Calculated properties

At the r²SCAN level, SrAl2GeO6 [P21/c] shows a volume of 12 Å^3/atom. According to r2SCAN+rVV10, Ga<sub>2</sub>CaSi<sub>2</sub>As<sub>2</sub> [R-3m] has a volume of 22 Å^3/atom. At the r²SCAN level, InCdMg<sub>5</sub>NaO<sub>8</sub> [Pm] shows a volume of 13 Å^3/atom. At the r²SCAN level, CdAu<sub>5</sub>Si [Cmcm] shows a volume of 18 Å^3/atom. At the r²SCAN level, InCsO [Fmmm] shows a volume of 30 Å^3/atom. According to r²SCAN, InYLu<sub>2</sub>Ba<sub>3</sub>O<sub>9</sub> [R3] has a volume of 16 Å^3/atom. At the r2SCAN+rVV10 level, ordered Sn<sub>0.75</sub>Ge<sub>0.25</sub> [P-4m2] shows a volume of 32 Å^3/atom. At the r2SCAN+U level, Mg4NiO5 [P63/mmc] shows a volume of 9 Å^3/atom. According to r²SCAN, Ru<sub>2</sub>Ni<sub>2</sub>La<sub>2</sub>PbSrO<sub>12</sub> [R3] has a volume of 12 Å^3/atom. At the HSE06 level, Na2AuP [P63/mmc] shows a volume of 20 Å^3/atom. At the HSEsol level, Ti<sub>2</sub>MgBi<sub>2</sub>PbO<sub>9</sub> [P3c1] shows a volume of 12 Å^3/atom. Experimentally, Al2PbO4 (Ama2) has a volume of 14.14 Å³/atom (diffraction). At the r²SCAN level, Al<sub>2</sub>PbO<sub>4</sub> [Ama2] shows a volume of 14 Å^3/atom. According to HSE06, InMg<sub>2</sub>AgS<sub>4</sub> [Cmmm] has a volume of 19 Å^3/atom. According to PBEsol, CaSrGe<sub>3</sub> [Pnma] has a volume of 24 Å^3/atom. According to r²SCAN, Mo<sub>3</sub>N<sub>2</sub> [P6<sub>3</sub>/mmc] has a volume of 11 Å^3/atom. At the r²SCAN level, LiAlTiSe4 [P2/m] shows a volume of 21 Å^3/atom.